## HfW2ZrSi4 (space group Pm)
r²SCAN results
remark: doubtful
total EPC strength λ: 0.148
electron mean free path at 300 K: 15.70 nm

## Y2NiCu (space group Amm2), on the lattice of La2NiCu
r²SCAN results
total EPC strength λ: 0.407
electron mean free path at 300 K: 4.523 nm

## V5Ge (space group Cmmm)
r²SCAN results
total EPC strength λ: 0.467
electron mean free path at 300 K: 3.631 nm

## Sr2Al3Ge (space group Pmm2)
r²SCAN results
total EPC strength λ: 0.319
electron mean free path at 300 K: 7.625 nm

## KHg2-type SrAl2
GGA-PBEsol results
total EPC strength λ: 0.177
electron mean free path at 300 K: 15.82 nm

## HfAg2In (space group Fm-3m)
r²SCAN results
remark: doubtful: two programs disagree under PBEsol
total EPC strength λ: 0.380

## TiNiSi4 (space group P4/mmm), biaxially strained by -0.8% in the (100) plane
GGA-PBEsol results
total EPC strength λ: 0.249
electron mean free path at 300 K: 11.09 nm

## Zr2NbMo5 (space group C2/m)
r²SCAN results
total EPC strength λ: 0.593
electron mean free path at 300 K: 6.468 nm

## Ag6InSn (space group Fm-3m)
r²SCAN results
total EPC strength λ: 0.399
electron mean free path at 300 K: 12.76 nm

## Ti3NbSi2 (space group Cmmm)
r²SCAN results
total EPC strength λ: 0.476
electron mean free path at 300 K: 3.087 nm

## TaVW2 (space group P2/m), in the TaNbW2 lattice
r²SCAN results
total EPC strength λ: 0.651
electron mean free path at 300 K: 5.748 nm

## GaAlNAs (space group R3m), shear strain of +2.4% between the [0001] and [11-20] directions
GGA-PBEsol results
total EPC strength λ: 0.382
electron mean free path at 300 K: 7.167 nm

## VMo3N4 (space group P-6m2), shear strain of +3.6% between the [0001] and [1-100] directions
GGA-PBEsol results
total EPC strength λ: 0.673
electron mean free path at 300 K: 4.740 nm

## Ca4Au (space group Pm-3m), in the Ca4Ni lattice
r²SCAN results
total EPC strength λ: 0.224
electron mean free path at 300 K: 11.27 nm

## Sc6Al2BO (space group Fm-3m)
r²SCAN results
total EPC strength λ: 0.116
electron mean free path at 300 K: 12.74 nm

## Ni2ZnGe (space group Fm-3m)
r²SCAN results
total EPC strength λ: 0.610
electron mean free path at 300 K: 6.424 nm

## ScNi4Cd (space group F-43m)
GGA-PBEsol results
total EPC strength λ: 0.142
electron mean free path at 300 K: 10.04 nm

## AlAg (space group Pmmn)
GGA-PBEsol results
total EPC strength λ: 0.251
electron mean free path at 300 K: 21.19 nm

## Y2ScIn2 (space group Immm)
r²SCAN results
total EPC strength λ: 0.370
electron mean free path at 300 K: 3.135 nm

## HfZrCN (space group Pmm2)
r²SCAN results
total EPC strength λ: 0.900
electron mean free path at 300 K: 3.538 nm

## Zr4CN3 (space group Cmmm)
GGA-PBEsol results
total EPC strength λ: 0.532
electron mean free path at 300 K: 7.483 nm

## WCu4Al (space group Cmmm)
r²SCAN results
total EPC strength λ: 0.529
electron mean free path at 300 K: 5.220 nm

## Zr2Ir (space group I4/mmm)
GGA-PBEsol results
remark: doubtful
total EPC strength λ: 0.701
experiment: Zr2Ir (tetragonal CuAl2 type, I4/mcm): electron–phonon coupling constant 0.83 (by McMillan's formula, specific heat and Tc)

## Mo3C2 (space group C2/m)
r²SCAN results
remark: doubtful
total EPC strength λ: 1.441
electron mean free path at 300 K: 1.402 nm

## Heusler ScCu2Ga (space group Fm-3m)
GGA-PBEsol results
total EPC strength λ: 0.356
electron mean free path at 300 K: 7.736 nm

## MoPd2 (space group Cmcm)
GGA-PBEsol results
total EPC strength λ: 0.269
electron mean free path at 300 K: 8.552 nm

## Ti2VPd3Ge3 (space group Amm2)
r²SCAN results
remark: not the ground state; doubtful
total EPC strength λ: 0.548
electron mean free path at 300 K: 1.659 nm

## Ga2Al (space group C2/m)
GGA-PBEsol results
total EPC strength λ: 0.841
electron mean free path at 300 K: 9.372 nm

## VNiSi (space group C2/m)
r²SCAN results
total EPC strength λ: 0.378
electron mean free path at 300 K: 3.703 nm

## TiZrZn2 (space group Fm-3m)
r²SCAN results
remark: doubtful: two programs disagree under PBEsol
total EPC strength λ: 0.078

## CoAl4 (space group I4/mmm), +3.38% shear strain between [110] and [001]
GGA-PBEsol results
total EPC strength λ: 0.327
electron mean free path at 300 K: 12.42 nm

## Ba4Cu (space group Pm-3m), in the Ba4Pt lattice
GGA-PBEsol results
remark: doubtful
total EPC strength λ: 0.328
electron mean free path at 300 K: 4.044 nm